{"formula": "MgLa2GeO6", "sg": "R-3", "case": "Ir at the Mg position, substituted fraction x = 1/4", "xc": "hybrid DFT (HSE06)", "calculated maximum gap around the Fermi energy [eV]": 1.961, "calculated E_gap (HOMO-LUMO) [eV]": 1.587, "total spin moment m_s of the cell [Bohr magnetons]": 1, "largest on-site spin moment [Bohr magnetons]": 0.732}
{"formula": "Rb2KTeH", "sg": "P4/mmm", "xc": "DD-RSH-CAM", "calculated maximum gap around the Fermi energy [eV]": 4.147, "calculated E_gap (HOMO-LUMO) [eV]": 4.147}
{"formula": "tetragonal WO3", "sg": "P4/ncc", "expt.": "WO3 (phase not stated): band gap = 2.8 eV (indirect, approximate)", "xc": "DD-RSH-CAM", "calculated maximum gap around the Fermi energy [eV]": 2.953, "calculated E_gap (HOMO-LUMO) [eV]": 2.953}
{"formula": "CdZnGeO4", "sg": "Cm", "case": "neutral vacant O site (site 1 of 8), supercell of 28 atoms", "xc": "r²SCAN+D3(BJ)-ATM", "calculated maximum gap around the Fermi energy [eV]": 1.082, "calculated E_gap (HOMO-LUMO) [eV]": 1.082}
{"formula": "Ga7P2As5", "sg": "I-4m2", "xc": "hybrid DFT (HSE06)", "calculated maximum gap around the Fermi energy [eV]": 1.720, "calculated E_gap (HOMO-LUMO) [eV]": 1.720}
{"formula": "HgGaTeI", "case": "2D sheet", "xc": "WC", "calculated maximum gap around the Fermi energy [eV]": 1.488, "calculated E_gap (HOMO-LUMO) [eV]": 1.488}
{"formula": "HfSeH2", "sg": "R3m", "case": "As at the Se position, substituted fraction x = 1/16", "xc": "DFT (r2SCAN)", "calculated maximum gap around the Fermi energy [eV]": 0.764, "calculated E_gap (HOMO-LUMO) [eV]": 0.000}
{"formula": "MgAl2Se4", "sg": "I-4", "case": "neutral Al-on-Mg antisite, 56-atom cell", "xc": "DFT (r2SCAN)", "calculated maximum gap around the Fermi energy [eV]": 3.091, "calculated E_gap (HOMO-LUMO) [eV]": 0.000}
{"formula": "ZrSn4S7Se3", "sg": "P3m1", "xc": "HSE06+D3(BJ)", "calculated maximum gap around the Fermi energy [eV]": 1.267, "calculated E_gap (HOMO-LUMO) [eV]": 1.267}
{"formula": "Cu2MoSe4", "sg": "I-42m", "case": "W substituting for Mo, 1 in 5", "xc": "HSEsol", "calculated maximum gap around the Fermi energy [eV]": 1.556, "calculated E_gap (HOMO-LUMO) [eV]": 1.556}
{"formula": "CuSO4", "case": "Cl at the O position (1-fold site) in a sheet, substituted fraction x = 1/16", "xc": "hybrid DFT (HSE06)", "remark": "not the ground state", "calculated maximum gap around the Fermi energy [eV]": 2.058, "calculated E_gap (HOMO-LUMO) [eV]": 0.164, "total spin moment m_s of the cell [Bohr magnetons]": 3, "largest on-site spin moment [Bohr magnetons]": 0.729}
{"formula": "ordered In0.5Ga0.5Se0.25Te0.75", "sg": "P3m1", "case": "neutral vacant Te site (site 1 of 3), supercell of 32 atoms", "xc": "r²SCAN+D3(BJ)", "calculated maximum gap around the Fermi energy [eV]": 0.318, "calculated E_gap (HOMO-LUMO) [eV]": 0.318}
{"formula": "M'-type YTaO4", "case": "Fe at the Ta position, substituted fraction x = 1/4", "expt.": "YTaO4 (P2/c): optical gap = 5.1 eV (at an unstated temperature, from absorption and luminescence, on a powder)", "xc": "DFT (r2SCAN)", "calculated maximum gap around the Fermi energy [eV]": 1.658, "calculated E_gap (HOMO-LUMO) [eV]": 1.658}
{"formula": "InGa2P3", "sg": "C2", "xc": "GW (G0W0 from r²SCAN)", "remark": "doubtful: the k-mesh, or the interpolation on it, may be too coarse", "calculated maximum gap around the Fermi energy [eV]": 1.941, "calculated E_gap (HOMO-LUMO) [eV]": 1.941}
{"formula": "CaF2", "sg": "Pnma", "case": "Ba at the Ca position, substituted fraction x = 1/8", "expt.": "undoped CaF2 (Fm-3m): band gap = 12.6 eV", "xc": "DFT (PBEsol)", "calculated maximum gap around the Fermi energy [eV]": 7.326, "calculated E_gap (HOMO-LUMO) [eV]": 7.326}
{"formula": "KTlCl2", "sg": "R3m", "case": "Eu at the K position, substituted fraction x = 1/7", "xc": "LC-ωPBE", "remark": "doubtful", "calculated maximum gap around the Fermi energy [eV]": 5.373, "calculated E_gap (HOMO-LUMO) [eV]": 5.373}